[HSE06@PBE] monoclinic AgInI4 (silver indium iodide) (P2/m), free-standing 2D crystal, 2-layer-thick film: calculated smallest valence-to-conduction band gap at the same k-point = 1.631 eV
[rev-vdW-DF2] hexagonal La5Sb3 (lanthanum antimonide) (P63/mcm), neutral native lanthanum interstitial, 32-atom supercell, Sb-rich conditions (remark: doubtful: it includes the strain energy of another functional's geometry): E_form = 2.7 eV
[PBE+D3(BJ)] orthorhombic W2S3Te (Pmn21), free-standing 2D crystal, 3-layer-thick film (remark: doubtful): CBM depth below vacuum = 5.7 eV
[GGA-PBEsol] orthorhombic Fe-Co-Pt compound FeCo2Pt (Pmmm), (1 1 0) slab, 4.2 Å thick: mean nearest-neighbour distance = 2.430 Å, film thickness measured between the outermost atomic centers = 2.169 Å, smallest interatomic separation = 2.390 Å
[r²SCAN] monoclinic Ga2AlN3 (gallium aluminum nitride) (Cm), neutral vacancy on the nitrogen sublattice (site 3 of 6), supercell of 36 atoms: calculated largest energy gap near the Fermi level = 2.214 eV, calculated energy gap between occupied and unoccupied states = 0.000 eV; vs experiment: Ga2AlN3 (alloy, P63mc): band gap 4.09 eV (film, photoluminescence peak)
[GGA-PBE] Ta3NbC4 (P4/mmm), (110) surface, 11.2 Å film: E_surf = 1.5 J/m²
[r²SCAN] orthorhombic W-Mo compound WMo (Cmme), neutral interstitial nitrogen, biaxial ε∥ = -1.6% in (001) ({110} in cubic indices), 36 atoms/cell: mean density of states in a window of roughly ±0.4 eV centred on EF = 0.510 states/eV per atom
[PBE+D4] H2CdO2 (P-3m1), Bi substituting for Cd, 1 in 9: calculated largest energy gap near the Fermi level = 1.731 eV, calculated energy gap between occupied and unoccupied states = 0.000 eV; vs experiment: H2CdO2 (P-3m1): band gap 4.45 eV (nanostructure, 40 nm, optical absorption)
[GGA-PBE] tetragonal MgHfN2 (magnesium hafnium nitride) (I-42d), indium replacing hafnium, 1/8 substitution: net magnetic moment of the simulation cell (spin only) = 0.934 μ_B, largest atomic spin magnetic moment = 0.117 μ_B
[GGA-PBE] monoclinic Pb4S2SeTe (C2/m), (1 0 0) slab, 14.1 Å thick: calculated E_gap = 1.2 eV
[rev-vdW-DF2] monoclinic SnGeSe4 (P2/m), +1.5% equibiaxial strain in (100) ∥ hexagonal {0001}: mean density of states in a window of roughly ±0.4 eV centred on EF = 0.277 states/eV per atom
[GGA-PBEsol] rhombohedral Hg2Zn3S4Se (R3m) (remark: without LO-TO splitting): maximum zone-center phonon frequency (no LO-TO splitting) = 333 cm⁻¹
[PET-OMat-S (machine-learned potential)] orthorhombic W-Al compound WAl2 (Cmmm), (1 0 0) slab, 7.3 Å thick: E_surf = 1.7 J/m²
[LDA] monoclinic GeSi2 (C2/m), (1 0 0) slab, H-passivated thin film, t = 5.8 Å: ionization energy = 5.0 eV
[GGA-PBE] monoclinic TaWS4 (tantalum tungsten sulfide) (C2/m), free-standing 2D crystal, 2-layer-thick film: WF = 5.8 eV
[MACE-MPA-0 (machine-learned potential)] Zr3N4 (I-43d), neutral Zr vacancy, 28-atom cell, N-rich: E_form = 4.4 eV
[GGA-PBE] α-ThSi2-type lanthanum disilicide, (1 0 0) slab, 10.7 Å thick (remark: doubtful: it includes the strain energy of another functional's geometry): E_surf = 1.0 J/m²
[GGA-PBEsol] orthorhombic Ag-Cu-Al compound Ag4Cu3Al (Pmm2): lattice parameter a = 2.827 Å, b = 8.770 Å, c lattice constant = 4.685 Å
[MACE-MPA-0 (machine-learned potential)] cubic Al-Ag-Au compound Al12Ag3Au (Im-3m) (remark: doubtful: the cell and its end members may not have kept one structure): enthalpy of mixing ΔH_mix from the Pm-3m end members Al3Ag and Al3Au = 2.348 meV/atom
[LDA+U] Hf2GeSiO8 (I-4), Bi substituting for Hf (site 2 of 2), 1 in 4: calculated largest energy gap near the Fermi level = 3.477 eV, calculated energy gap between occupied and unoccupied states = 0.000 eV
[GGA-PBEsol] monoclinic Al3As2PO12 (C2): enthalpy of formation = -2.2 eV atom⁻¹
[GGA-PBE] Ti-Al compound TiAl2, (010) surface slab, thickness ~12 Å, Ru replacing the outermost Al atoms: WF = 4.4 eV
[HSE06@PBE] delta-gallium monoselenide (P63mc): calculated E_gap = 1.5 eV; vs experiment: GaSe (P63mc): band gap 2.3 eV (film, 3 layers, 77 K, scanning tunnelling spectroscopy)
[SevenNet-l3i5 (machine-learned potential)] monoclinic HfZrS3Se (Pm), phosphorus replacing sulfur (site 3 of 3), 1/12 substitution (remark: doubtful: it includes the strain energy of another functional's geometry): energy of substitution = 2.0 eV